Benchmark for LaFeO3 (Pnma)

### Density
| source | value | notes |
|---|---|---|
| PBEsol | 7.207 g/cm³ | calculated |
| lab | 6.656 g/cm³ | orthorhombic perovskite, Pbnm setting, X-ray density |
| lab | 6.631 g/cm³ | perovskite, from unit-cell volume |

### Formation energy
| source | value | notes |
|---|---|---|
| PBEsol | -2.514 eV/atom | calculated |
| lab | -1351 kJ/mol, or -2.801 eV/atom | formation enthalpy, compiled experimental thermochemistry |
| lab | -1374 kJ/mol, or -2.848 eV/atom | formation enthalpy, 298 K |

### Net moment
| source | value | notes |
|---|---|---|
| r2SCAN | 0.834 μB/atom | calculated |
| HSE06 | 1 μB/atom | calculated |
| PBEsol | 0.578 μB/atom | calculated |
| MS-B86bl | 0.2 μB/atom | calculated |
| lab | 0.0088 μB | saturation moment per atom, orthorhombic perovskite, single crystal, in a saturating field, weak ferromagnetic moment of canted antiferromagnet |

### Volume
| source | value | notes |
|---|---|---|
| PET-OMat-S (machine-learned potential) | 12.58 Å³/atom | calculated |
| PBEsol | 11.18 Å³/atom | calculated |
| lab | 12.14 Å³/atom | 275 K, diffraction |
| lab | 12.10 Å³/atom | 50 K, diffraction |
| lab | 12.11 Å³/atom | diffraction |